DFT results

[DFT-PBE] LiPSe2 (Cc, monoclinic): transverse speed of sound in a polycrystal = 1.913 km/s, elastic Debye temperature = 224.8 K
[DFT-r2SCAN] CoFeMn2 (Pmmm, orthorhombic) (remark: doubtful: it includes the strain energy of another functional's geometry): formation energy = 0.16 eV per atom
[PET-MAD-S 1.6 (machine-learned potential)] geikielite (magnesium titanium trioxide) (R-3, rhombohedral): volume = 10.2 Å³ per atom; vs experimental value: volume 10.25 Å³/atom (diffraction)
[DFT-PBE] ceria (ceric oxide) (Fm-3m, cubic), shear strain of +4.5% between the [110] and [001] directions (remark: without LO-TO splitting): highest zone-center phonon = 419 cm⁻¹; vs experimental value: unstrained CeO2 (fluorite, Fm-3m): highest zone-centre phonon 465 cm⁻¹